| Formula | Space group | Method | Remark | B/G | Longitudinal acoustic velocity [km s⁻¹] | Transverse acoustic velocity [km s⁻¹] | Mean sound speed [km s⁻¹] | Debye temperature [K] | Minimum lattice thermal conductivity [W/(m K)] | observed |
|---|---|---|---|---|---|---|---|---|---|---|
| Ca2CrZrO6 | P21/c | r²SCAN+U | - | 1.81 | 8.28 | 4.67 | 5.20 | 682 | 1.9 | - |
| PuB2C | R-3m | r2SCAN | metallic, and in good metals electrons carry most of the heat | 1.29 | 5.69 | 3.52 | 3.88 | 512 | 1.4 | Debye temperature 390 K (ThB2C-type rhombohedral, calorimetric, relaxation calorimetry) |
| cesium platinide | P63/mmc | r2SCAN | - | 2.60 | 1.95 | 0.98 | 1.10 | 97 | 0.19 | - |
| Co4Y3B4C3 | I4/mmm | r2SCAN | metallic, and in good metals electrons carry most of the heat | 1.93 | 6.96 | 3.85 | 4.29 | 566 | 1.6 | - |
| CaAg4Al6 | P-6m2 | r2SCAN | metallic, and in good metals electrons carry most of the heat | 4.47 | 4.60 | 1.91 | 2.16 | 244 | 0.67 | - |
| Mg10LaCa | Pmmm | r2SCAN | metallic, and in good metals electrons carry most of the heat | 1.37 | 5.66 | 3.44 | 3.80 | 380 | 0.79 | - |
| potassium nitrate | R3m | r2SCAN | - | 2.07 | 3.66 | 1.99 | 2.22 | 267 | 0.70 | - |
| NiCoZr2 | P-1 | r2SCAN | metallic, and in good metals electrons carry most of the heat | 4.93 | 4.93 | 1.97 | 2.23 | 262 | 0.77 | - |